Formula & Space group & System & Theory & Remark & Mean atomic volume [Å3/atom] & experimental value \\
\hline
AgPtMo$_2$ & Pmm2 & - & PBEsol & - & 15.2 & - \\
CaLiCl$_3$ & R3c & - & HSE06 & - & 23.7 & - \\
SnCu$_3$ & P6$_3$/mmc & +1% biaxial strain parallel to (0001) & LDA & - & 13.6 & unstrained SnCu3 (Cmcm): volume 14.29 Å³/atom (293 K, diffraction) \\
SnHgAg$_2$STe$_3$ & Cm & - & CAM-B3LYP+SOC & - & 31.9 & - \\
Ga$_3$BNP$_3$ & Cm & - & LDA & - & 15.4 & - \\
Al$_2$B & P$\bar{3}$m1 & - & r2SCAN & - & 12.6 & - \\
Al$_5$AsSb$_4$ & Imm2 & under 0.5 GPa & PBEsol & - & 27.7 & - \\
Hg6Se4TeS & Cm & - & vdW-DF-C09 & - & 29.5 & - \\
VY$_4$P$_2$Se & P2/m & - & PBEsol & - & 23.1 & - \\
KRbH$_2$Cl$_4$ & I422 & - & PBEsol+D3(BJ) & - & 22.5 & - \\
MnMo$_3$ & Cmmm & - & HSE03 & doubtful & 15.5 & - \\
rhombohedral Sb & - & +1% biaxial strain parallel to (11$\bar{2}$0) & LDA & - & 30.1 & unstrained Sb (R-3m): volume 30.21 Å³/atom (299 K, diffraction) \\